Simulation summary

- Ca1 Ga3 Zn1 [I-4m2]: HSE06 calculated band-gap energy 0.0 eV
- C1 Hf2 N2 Nb1 [Imm2]: PBEsol ΔH<sub>f</sub> -1.4 eV per atom
- Al2 Ga1 In3 Sb6 [C2/m]: PBEsol theoretical density 6.570 g cm⁻³, average nearest-neighbor distance ⟨d<sub>NN</sub>⟩ 2.881 Å, length of lattice vector a 7.049 Å, cell parameter along the b axis 12.17 Å, c lattice constant 7.440 Å, β angle of the conventional unit cell 108.3 °
- Ba4 Br1 I4 P1 [C2/m]: r²SCAN ΔH<sub>f</sub> -2.1 eV per atom
- Mo1 Pt8 [I4/mmm]: PET-OMat-S (machine-learned potential) elastic stiffness coefficient c<sub>44</sub> 104.9 GPa, polycrystalline Poisson's ratio ν (Hill average) 0.356, v<sub>L</sub> (polycrystal) 4.229 km s⁻¹, polycrystalline transverse sound velocity 2.001 km s⁻¹, θ<sub>D</sub> from elastic constants 268.7 K
- Ba2 O4 Pd1 [Cmmm]: r²SCAN atomic volume 19 Å³/atom
- In1 N4 Sc2 Y1 [R-3m]: optB86b-vdW ΔH<sub>f</sub> -1.5 eV per atom
- K2CuIrH6 [P-3m1], +1% biaxial strain in the (0001) plane: HSE06 length of lattice vector a 5.791 Å, c lattice constant 4.994 Å, theoretical density 3.893 g cm⁻³, average nearest-neighbor distance ⟨d<sub>NN</sub>⟩ 1.957 Å, minimum distance from Ir to its nearest neighbors 1.682 Å, distance from Ir to its farthest first-shell neighbor 1.682 Å
- Ag1 Hf1 Zr2 [P4/mmm]: PET-OMat-S (machine-learned potential) atomic volume 22 Å³/atom
- Cd2 Hg1 O3 [R-3m]: mBEEF calculated smallest direct gap 0.666 eV
- TiNH [F-43m]: PBEsol atomic volume 8 Å³/atom
- K2NiF4-type calcium orthosilicate: ωB97X calculated band-gap energy 11.3 eV
- CuRh3Al4 [Pmmm]: HSE06 θ<sub>D</sub> from elastic constants 421.6 K
- As1 B1 Ga1 N1 [P-6m2]: PBE0 calculated smallest direct gap 1.244 eV
- RuCo2Ni2 [C2/m]: HSE06 (remark: doubtful: the cell isn't fully relaxed) calculated band-gap energy 0.0 eV
- Bi1 Ir2 Sb1 Ti2 [P-4m2]: HSE06 calculated band-gap energy 1.7 eV
- ordered Sn<sub>0.25</sub>Si<sub>0.125</sub>Ge<sub>0.625</sub> [Cm], (001) in-plane biaxial strain of +1%: HSE06 calculated band-gap energy 0.4 eV
- Na2MoO2Se2 [C2/c], on the lattice of Na2MoO2S2: PBEsol average nearest-neighbor distance ⟨d<sub>NN</sub>⟩ 2.086 Å, average distance from the Se site to the atoms in its nearest-neighbour shell 2.339 Å
- Au3 Cr1 [Pm-3m]: vdW-DF2 ΔH<sub>f</sub> 0.0 eV per atom
- Al2 Ca1 Ga1 Si1 [I4mm]: PBEsol bulk elastic modulus 67 GPa
- Ca2 Pb1 Se3 Sr1 Te1 [Pm]: r2SCAN50+SOC calculated band-gap energy 4.5 eV
- Ca1 Sb1 Sr1 [I4/mmm], 8 GPa: BEEF-vdW (remark: without LO-TO splitting) ω<sub>max</sub>(Γ) 240 cm-1
- NaMoTl2F6 [Fm-3m], -1% biaxial strain in the (111) plane: r²SCAN atomic volume 16 Å³/atom [experiment: unstrained NaMoTl2F6 (Fm-3m): volume = 16.17 Å³/atom (diffraction)]
- Ba1 O3 Pb2 [Immm]: HLE17 calculated smallest direct gap 1.833 eV